wurtzite CuCl [P63mc], -0.8% uniaxial strain along [1-100] by DFT (LDA) => computed smallest direct gap 0.411 eV; vs observed: unstrained CuCl (zincblende, F-43m): band gap = 3.43 eV (4.2 K, direct)
SiGe [P-6m2], +0.8% biaxial strain in the (0001) plane by DFT (r2SCAN) (remark: doubtful) => static dielectric constant 12.9
RuRhAl$_{2}$ [Fm$\bar{3}$m] by MACE-MPA-0 (machine-learned potential) => formation energy -0.93 eV per atom
YNbO$_{4}$ [P$\bar{4}$m2] by r2SCAN+D3(BJ)-ATM => formation energy -3.25 eV per atom
NaCuSe [P4/nmm], under uniaxial strain of +2% in the [110] direction by DFT (LDA) => volume 17.6 Å³ per atom; vs observed: unstrained NaCuSe (P4/nmm): volume = 19.11 Å³/atom (diffraction)
ZrNb7N8 [C2/m], -1% biaxial strain in the (010) plane by DFT-PBE => lattice constant a 20.54 Å, lattice constant b 3.143 Å, lattice constant c 5.409 Å, density 8.168 g/cm³, mean distance to the nearest neighbour 2.193 Å, shortest distance from N to its first shell of neighbours 2.163 Å
HfGeO$_{4}$ [P$\bar{4}$m2], 3 GPa by DFT (r2SCAN) => volume 10.3 Å³ per atom; vs observed: HfGeO4 (I41/a) at ambient pressure: volume = 10.34 Å³/atom (diffraction)
LiCoPO$_{4}$ [R$\bar{3}$] by rev-vdW-DF2 => formation energy -1.94 eV per atom
CdIn$_{2}$GeO$_{6}$ [P$\bar{6}$m2], 5 GPa by MACE-MPA-0 (machine-learned potential) => volume 13.1 Å³ per atom
CdSnO$_{2}$ [P4mm], 1 GPa by HSE06@PBE => computed smallest direct gap 1.529 eV
BaTiO$_{3}$ [Amm2], -1.5% (010) biaxial strain by DFT-PBE (remark: without LO-TO splitting) => highest zone-center phonon 537 cm⁻¹; vs observed: unstrained BaTiO3 (Amm2): highest zone-centre phonon = 532 cm⁻¹ (Raman scattering)
ordered Sn$_{0.5}$Ge$_{0.5}$Se$_{0.5}$Te$_{0.5}$ [P4mm] by optB88-vdW => volume 28.8 Å³ per atom
bulk Janus 3R-MoSSe by GFN1-xTB (tight binding) (remark: doubtful: it relaxed to a cell whose proportions differ from the given one's by over 8%) => electron effective mass 0.89 electron masses
hexagonal GeSb$_{4}$Te$_{7}$ [P$\bar{3}$m1], -1% (0001) biaxial strain by rev-vdW-DF2 => volume 31.3 Å³ per atom
NiZnSn$_{2}$ [P$\bar{3}$m1] by DFT-PBEsol (remark: without LO-TO splitting) => highest zone-center phonon 236 cm⁻¹
GeMo2SnTe6 [R3], -0.5% biaxial strain in the (0001) plane by rev-vdW-DF2 => strain normal to the (0001) plane 0.695 %